Task: estimate the SG4 result for Lu3Ru2Zn4 (C2/m).
Answer: V/N 18 Å3/atom

Task: estimate the LDA result for cubic Y2Zr6SO (Fm-3m, No. 225).
Answer: N(E) within ~0.2 eV of EF 0.761 states/eV per atom

Q: What does TPSS give for L12 TiPt3 (Pm-3m, No. 221) ([001] axis strained uniaxially by -1%)?
A: The V/N is 15 Å3/atom.
Measurements on unstrained TiPt3 (Pm-3m) find a volume of 14.80 Å³/atom (diffraction).

Q: What does r2SCAN give for orthorhombic TiNbW2Al12 (Pmmm, No. 47) ([100] axis strained by +1.5%, remaining dimensions unchanged)?
A: The N(E) within ~0.4 eV of EF is 0.315 states/eV per atom, the total energy per atom referenced to zero strain is 2.564 meV atom⁻¹ and the uniaxial normal stress (compression negative) is 3.505 GPa.

Task: estimate the HISS result for monoclinic V2Au (C2/m, No. 12) ((100)-plane biaxial strain: +0.5%).
Answer: N(E) within ~0.2 eV of EF 0.508 states/eV per atom, total energy per atom referenced to zero strain 0.560 meV atom⁻¹ and mean in-plane stress σ∥ (positive = tensile) 1.371 GPa

Task: estimate the HSE06 result for rhombohedral SrZnC2O6 (R-3, No. 148).
Answer: a-axis length 4.910 Å, unit cell dimension c 16.80 Å, density 3.877 g cm⁻³ and average nearest-neighbor distance ⟨dNN⟩ 1.489 Å

Task: estimate the r2SCAN+SOC result for orthorhombic SrCo2O3 (Cmmm, No. 65) (remark: doubtful).
Answer: total magnetic moment per atom 0.5 μB/atom

Task: estimate the HSE06 result for tetragonal InBi (P4/nmm, No. 129) ([110] axis strained uniaxially by +2%) (remark: doubtful: the k-mesh, or the interpolation on it, may be too coarse).
Answer: N(E) within ~0.2 eV of EF 0.112 states/eV per atom

Q: What does PET-OMAD-S (machine-learned potential) give for cubic IrTi7 (Fm-3m, No. 225)?
A: The c11 is 69.08 GPa, the c12 is 165.2 GPa and the c44 is 28.69 GPa.

Task: estimate the r2SCAN+D3(BJ)-ATM result for CuIn5 (P4/mmm) (-4.5% biaxial strain in the (100) plane, other dimensions held).
Answer: N(E) within ~0.2 eV of EF 0.410 states/eV per atom, total energy per atom referenced to zero strain 36.16 meV atom⁻¹ and mean in-plane stress σ∥ (positive = tensile) -6.735 GPa

Q: What does vdW-DF-cx give for rhombohedral Y4PdCu2Zn (R-3m, No. 166)?
A: The enthalpy of formation is -0.4 eV/atom.

Task: estimate the r2SCAN result for monoclinic In2S3 (Cm, No. 8) (remark: doubtful).
Answer: hole conductivity effective mass (directional harmonic mean) 1.464 m₀

Task: estimate the r2SCAN result for trigonal Sc2GeSe (P3m1, No. 156).
Answer: V/N 21 Å3/atom

Task: estimate the SCAN+rVV10 result for hexagonal TaWMo2Co12 (P-6m2, No. 187) (remark: doubtful: it includes the strain energy of another functional's geometry).
Answer: enthalpy of formation 0.0 eV/atom

Q: What does LDA give for orthorhombic CoPd2 (Immm, No. 71) ((001)-plane biaxial strain: +2.25%)?
A: The calculated band gap is 0.0 eV.

Task: estimate the r2SCAN result for CrSbO4 (Cmmm).
Answer: enthalpy of formation -2.0 eV/atom